- Sn2Si3 (Imm2), at 4.5 GPa: r²SCAN (remark: without LO-TO splitting) highest optical phonon frequency at Γ 473 cm^-1
- rhombohedral BaBiO$_{3}$, [0001] axis strained uniaxially by +0.8%: r²SCAN (remark: without LO-TO splitting) highest optical phonon frequency at Γ 514 cm^-1 [experimental value: unstrained BaBiO3 (monoclinic distorted perovskite, C2/m): highest zone-centre phonon 570 cm⁻¹ (Raman scattering)]
- tetragonal YGa$_{6}$AlN$_{8}$ (P-42m, tetragonal): PET-OMAD-S (machine-learned potential) (remark: without LO-TO splitting) highest optical phonon frequency at Γ 721 cm^-1
- tetragonal TaHf$_{2}$W$_{3}$ (P4/mmm, tetragonal): r²SCAN (remark: without LO-TO splitting) highest optical phonon frequency at Γ 175 cm^-1
- monoclinic Cd$_{2}$Zn$_{2}$STe$_{3}$ (Pm, monoclinic): PET-OMat-S (machine-learned potential) (remark: without LO-TO splitting) highest optical phonon frequency at Γ 232 cm^-1
- rhombohedral Na$_{2}$SnGeCl$_{6}$ (R3, rhombohedral), in the Na$_{2}$SnGeBr$_{6}$ lattice: r²SCAN (remark: without LO-TO splitting) highest optical phonon frequency at Γ 307 cm^-1
- rhombohedral Pb$_{2}$MgSnTe$_{4}$ (R3m, rhombohedral), (11-20)-plane biaxial strain: -1%: PBEsol (remark: without LO-TO splitting) highest optical phonon frequency at Γ 203 cm^-1
- trigonal BaPbBO$_{3}$Br (P3, trigonal), +2.4% (0001) biaxial strain, out-of-plane dimension fixed: PBEsol (remark: without LO-TO splitting) highest optical phonon frequency at Γ 1180 cm^-1
- Na3TeF (Pm-3m), at 2 GPa: PBEsol (remark: without LO-TO splitting) highest optical phonon frequency at Γ 280 cm^-1
- Sc5Nb2O12 (C2/m): r²SCAN (remark: without LO-TO splitting) highest optical phonon frequency at Γ 786 cm^-1
- rhombohedral HgInAsSe (R3m, rhombohedral): r²SCAN (remark: without LO-TO splitting) highest optical phonon frequency at Γ 216 cm^-1
- cubic MnFeCoSi (F-43m, cubic): PBEsol (remark: without LO-TO splitting) highest optical phonon frequency at Γ 336 cm^-1
- tetragonal Mg$_{3}$BN$_{3}$ (P4/mmm, tetragonal): PBEsol (remark: without LO-TO splitting) highest optical phonon frequency at Γ 1740 cm^-1
- Mg2AsP7 (P1): HSE06 (remark: without LO-TO splitting) highest optical phonon frequency at Γ 495 cm^-1
- tetragonal Ba$_{2}$Cd$_{2}$P$_{2}$O (I4/mmm, tetragonal): PBEsol (remark: without LO-TO splitting) highest optical phonon frequency at Γ 366 cm^-1
- tetragonal Ba$_{2}$ZnTe$_{2}$F$_{2}$ (P-4m2, tetragonal): r²SCAN (remark: without LO-TO splitting) highest optical phonon frequency at Γ 259 cm^-1
- BiGaO3 (Cm), at 9 GPa: PBEsol (remark: without LO-TO splitting) highest optical phonon frequency at Γ 671 cm^-1
- orthorhombic Ti$_{3}$Ru (Immm, orthorhombic): optB88-vdW (remark: without LO-TO splitting) highest optical phonon frequency at Γ 275 cm^-1
- K2PdSe2 (Immm): r²SCAN (remark: without LO-TO splitting) highest optical phonon frequency at Γ 231 cm^-1
- rhombohedral Fe$_{2}$Co$_{2}$Al (R-3m, rhombohedral): EAM (force field) (remark: without LO-TO splitting) highest optical phonon frequency at Γ 347 cm^-1
- monoclinic ZrTiV$_{4}$Mo$_{6}$ (C2/m, monoclinic): r²SCAN (remark: without LO-TO splitting) highest optical phonon frequency at Γ 288 cm^-1
- orthorhombic MgRhZn (Amm2, orthorhombic), (100)-plane biaxial strain: +1%: PBEsol (remark: without LO-TO splitting) highest optical phonon frequency at Γ 332 cm^-1
- monoclinic LiSbO$_{2}$ (C2/c, monoclinic): PBEsol (remark: without LO-TO splitting) highest optical phonon frequency at Γ 588 cm^-1
- triclinic AgSnF$_{6}$ (P-1, triclinic), +3% (001) biaxial strain, out-of-plane dimension fixed: r²SCAN (remark: without LO-TO splitting) highest optical phonon frequency at Γ 596 cm^-1
- hcp Ag (P63/mmc), +4.5% shear strain between [0001] and [11-20]: PBEsol (remark: without LO-TO splitting) highest optical phonon frequency at Γ 175 cm^-1
- tetragonal V$_{2}$Ir$_{3}$ (I4/mmm, tetragonal): r²SCAN (remark: without LO-TO splitting) highest optical phonon frequency at Γ 283 cm^-1
- rhombohedral Al$_{4}$PAs$_{2}$Sb (R3m, rhombohedral): PET-OMAD-S (machine-learned potential) (remark: without LO-TO splitting) highest optical phonon frequency at Γ 417 cm^-1
- half-Heusler MnCoTe, [111] axis strained uniaxially by -1.5%: r²SCAN (remark: without LO-TO splitting) highest optical phonon frequency at Γ 249 cm^-1
- monoclinic C$_{4}$O$_{6}$ (P2$_{1}$/c, monoclinic), pressure: 2 GPa: rVV10 (remark: without LO-TO splitting) highest optical phonon frequency at Γ 1843 cm^-1
- Ti3SnO8 (P-43m), on the lattice of Zr3SnO8: HSE06 (remark: without LO-TO splitting) highest optical phonon frequency at Γ 690 cm^-1
- orthorhombic K$_{2}$LiI$_{2}$Br (Immm, orthorhombic): r²SCAN (remark: without LO-TO splitting) highest optical phonon frequency at Γ 203 cm^-1
- tetragonal PdAu$_{2}$In (I-4m2, tetragonal): PBEsol (remark: without LO-TO splitting) highest optical phonon frequency at Γ 159 cm^-1